DFT results

* NaSnI₃ (R3c): r2SCAN+rVV10 cell volume per atom 39 A^3/atom
* Cd₄N₂Te (R3): r2SCAN cell volume per atom 28 A^3/atom
* CsAgZnS₂ (Cmme): r2SCAN+rVV10 cell volume per atom 26 A^3/atom
* LaBi (lanthanum bismuthide) (Fm3̄m): r2SCAN+rVV10 cell volume per atom 36 A^3/atom
* TaVP (Pnma): r2SCAN cell volume per atom 14 A^3/atom
* NaTi3N4 (Cmmm): r2SCAN cell volume per atom 10 A^3/atom
* MgOsB₄ (Cmmm): r2SCAN cell volume per atom 9 A^3/atom
* CaMgBr₄ (P2/m): r2SCAN+rVV10 cell volume per atom 29 A^3/atom
* ScPtGa (Pnma): r2SCAN cell volume per atom 17 A^3/atom
* chalcopyrite zinc tin arsenide (I4̄2d): r2SCAN cell volume per atom 25 A^3/atom; vs measured: volume 25.04 Å³/atom (diffraction)
* LiSc₂BeC₄ (Immm): r2SCAN cell volume per atom 10 A^3/atom
* In₂TeSe₂ (Cc): PBEsol cell volume per atom 31 A^3/atom
* Ti₂B₂N (P6₃/mmc): r2SCAN cell volume per atom 9 A^3/atom
* K₃PdF₅ (C2/m): r2SCAN+rVV10 cell volume per atom 18 A^3/atom
* chalcopyrite ZGP (I4̄2d): r2SCAN cell volume per atom 20 A^3/atom; vs measured: volume 20.05 Å³/atom (diffraction)
* YPd₂Al₃ (P6/mmm): r2SCAN cell volume per atom 17 A^3/atom